DFT results

Experimentally, unstrained Th2N2Se (Ce2O2S type, P-3m1) has a density of 9.43 g/cm³ (X-ray density, X-ray diffraction). Experimentally, unstrained Th2N2Se (P-3m1) has a = 4.029, c = 7.156 Å (X-ray diffraction).
Q: What does r²SCAN give for Th2N2Se in P-3m1, No. 164 (uniaxial strain ε = -1% along [1-100])?
A: The length of lattice vector a is 4.014 Å, the length of lattice vector c is 7.210 Å, the calculated density is 9.358 g/cm^3, the mean nearest-neighbour distance is 2.529 Å, the smallest first-neighbour distance of thorium is 2.374 Å and the longest Th bond length in the first coordination shell is 2.396 Å.

Q: What does LDA give for Sr2Ag3Al in Cm, No. 8?
A: The formation enthalpy is -0.29 eV atom⁻¹.

Task: estimate the SevenNet-l3i5 (machine-learned potential) result for Y2PtO2 in I4/mmm.
Answer: minimum optical phonon frequency ω_min at the Γ point (imaginary modes negative) 32.08 cm⁻¹

Q: What does BLYP give for NiSn in P63/mmc, No. 194?
A: The minimum optical phonon frequency ω_min at the Γ point (imaginary modes negative) is 119.9 cm⁻¹.

Task: estimate the r2SCAN+D3(BJ)-ATM result for Ca3ZnO4 in Cmmm.
Answer: minimum optical phonon frequency ω_min at the Γ point (imaginary modes negative) 13.29 cm⁻¹, orientationally averaged electronic relative permittivity εr,∞ 3.866 and long-wavelength index of refraction (isotropic average) 1.966

Q: What does rev-vdW-DF2 give for Mn2Ge in P63/mmc?
A: The density of electronic states g(E) within roughly 0.2 eV on either side of the Fermi level is 0.962 states/eV per atom, the spin polarisation of the electronic states near the Fermi level is -19.46 % and the maximum atom-resolved spin moment is 2.250 μ_B.

Q: What does HSE06 give for hexagonal WC ((11-20) in-plane biaxial strain of +1.5%) (remark: without LO-TO splitting)?
A: The highest Γ-point phonon frequency is 629 cm⁻¹.

Task: estimate the GGA-PBEsol result for K2MgSiS4 in I-42m, No. 121.
Answer: elastic constant C33 96.82 GPa, elastic constant C44 11.45 GPa, highest phonon frequency at q = 0 for the cell used in the calculation 503.7 cm⁻¹, Hill-averaged Poisson ratio 0.270, longitudinal sound velocity vl (polycrystalline) 4.599 km s⁻¹ and S-wave velocity of the polycrystalline material 2.581 km s⁻¹

Q: What does HSE06 give for SrCa2As2 in P-3m1, No. 164?
A: The computed minimum direct energy gap is 2.408 eV.

Task: estimate the mBEEF result for Cu2GaScTe4 in I-4 (remark: doubtful: it includes the strain energy of another functional's geometry).
Answer: formation enthalpy -0.53 eV atom⁻¹

Q: What does GGA-PBEsol give for Cs2TeBr4I2 in I4/mmm?
A: The average electron effective mass is 0.32 m0.

Task: estimate the LDA result for Sc3Zr2TiCo6 in Cmmm, No. 65 ((001) in-plane biaxial strain of +2.4%).
Answer: net magnetic moment μ 0.14 μB per atom

Task: estimate the PET-MAD-S 1.6 (machine-learned potential) result for ordered In0.25Ga0.5Al0.25Sb0.25As0.75 in Amm2, No. 38.
Answer: longitudinal sound velocity vl (polycrystalline) 4.472 km s⁻¹, S-wave velocity of the polycrystalline material 2.523 km s⁻¹ and Debye temperature from elastic constants 283.2 K

Task: estimate the GAM result for TaPb2CGe2 in I-4m2, No. 119.
Answer: density of electronic states g(E) within roughly 0.2 eV on either side of the Fermi level 0.561 states/eV per atom

Task: estimate the r²SCAN result for wurtzite InN in P63mc (+3.6% shear strain between [1-100] and [11-20]).
Answer: strain energy Es 3.596 meV per atom and τ_shear 2.032 GPa

Q: What does r²SCAN give for YRh2NiB in P4/mmm (+1% uniaxial strain along [100])?
A: The minimum optical phonon frequency ω_min at the Γ point (imaginary modes negative) is 80.52 cm⁻¹.

Task: estimate the GGA-PBEsol result for BaMg in Pm-3m, No. 221.
Answer: bulk modulus B 18 GPa

Q: What does HSE06 give for InVSe2 in P-6m2, No. 187 (sheared by +1.5% between the [0001] and [1-100] axes)?
A: The density of electronic states g(E) within roughly 0.2 eV on either side of the Fermi level is 0.392 states/eV per atom, the average vF is 4.612 10⁵ m/s, the strain energy Es is 0.219 meV per atom and the τ_shear is 0.217 GPa.

Q: What does HSE06 give for RbCaSbCl6 in P312?
A: The computed minimum direct energy gap is 4.452 eV.

Q: What does PET-OMat-S (machine-learned potential) give for Ti3MnFe2 in P4/mmm, No. 123 (at p = 4 GPa)?
A: The average volume per atom is 12.7 Å³ per atom.

Q: What does r²SCAN give for LaGaAl in P63/mmc?
A: The formation enthalpy is -0.70 eV atom⁻¹.

Task: estimate the mBEEF result for Al2B3As3Sb2 in Imm2, No. 44 (at p = 16 GPa).
Answer: average volume per atom 16.5 Å³ per atom

Task: estimate the GGA-PBEsol result for Hg4SnS4Te in R3m, No. 160.
Answer: minimum optical phonon frequency ω_min at the Γ point (imaginary modes negative) 22.03 cm⁻¹

Task: estimate the GGA-PBEsol result for A15 Zr3Sn in Pm-3n.
Answer: density of electronic states g(E) within roughly 0.4 eV on either side of the Fermi level 1.264 states/eV per atom and highest phonon frequency at q = 0 for the cell used in the calculation 232.0 cm⁻¹

Q: What does GGA-PBEsol give for Sr2NiCuAs2 in P-6m2, No. 187?
A: The electrical resistivity at 300 K is 23.4 μΩ·cm.

Q: What does GGA-PBEsol give for Sc4CS3 in Cmmm, No. 65?
A: The minimum optical phonon frequency ω_min at the Γ point (imaginary modes negative) is 162.4 cm⁻¹, the electron-phonon coupling constant λ is 0.277 and the electron mean free path at 300 K is 8.555 nm.

Q: What does PET-MAD-S 1.6 (machine-learned potential) give for Na2LiInBr6 in R3, No. 146?
A: The average volume per atom is 29.4 Å³ per atom.

Task: estimate the r²SCAN result for Lu3GeS2 in P-3m1, No. 164.
Answer: ρλ along the c-axis 27.06 10⁻¹⁶ Ω m²

Task: estimate the GGA-PBEsol result for Ca2Au2AsP in P3m1 (+3.6% shear strain between [0001] and [11-20]) (remark: without LO-TO splitting).
Answer: highest Γ-point phonon frequency 225 cm⁻¹

Task: estimate the SevenNet-l3i5 (machine-learned potential) result for ordered Cd0.6Zn0.4Se0.2S0.6Te0.2 in Cm, No. 8.
Answer: bulk modulus B 52 GPa

Q: What does r²SCAN give for Zr6AgIn in Pm-3, No. 200?
A: The length of lattice vector a is 5.589 Å, the calculated density is 7.326 g/cm^3, the mean nearest-neighbour distance is 2.851 Å and the mean Zr–neighbor distance (14 nearest neighbors) is 3.247 Å.

Q: What does PET-MAD-S 1.6 (machine-learned potential) give for B3N2P in I-4m2, No. 119 ((110) in-plane biaxial strain of +0.75%)?
A: The average volume per atom is 7.7 Å³ per atom.